DFT results

Task: estimate the optB86b-vdW result for ScSb in P4/mmm.
Answer: ΔE<sub>f</sub> -0.6 eV/atom
As measured, ScSb (Fm-3m) has a formation enthalpy of -224 kJ/mol (298 K, direct synthesis calorimetry).